Within HSE06 hybrid DFT, Bi2RuTe4 (R-3m) (remark: without spin-orbit coupling) is found to have a calculated band gap of 0.7 eV.
SrMgZnN2 (#12) was studied in HSE06 hybrid DFT, where its calculated band gap equals 1.5 eV.
Within DD-r2SCANH, scandium(III) oxide (#33) is found to have a calculated band gap of 7.0 eV. Experiment gives Sc2O3 (Ia-3) an optical gap of 5.65 eV (polycrystal, Tauc analysis of the UV absorption edge).
Within DD-r2SCANH with spin-orbit coupling, Ba16GeO17 (P21/m) is found to have a calculated band gap of 2.4 eV.
PbTeO3 (P41) was studied in DD-RSH-CAM with spin-orbit coupling, where its calculated band gap equals 4.2 eV.
RbTlIn2TeSe3 (C2) was studied in r2SCAN+rVV10, where its calculated band gap equals 2.1 eV.
Within r2SCAN+rVV10, yttrium tritelluride (#63) is found to have a calculated band gap of 0.0 eV.
Within PBE0, MoBO3 (#167) is found to have a calculated band gap of 3.9 eV.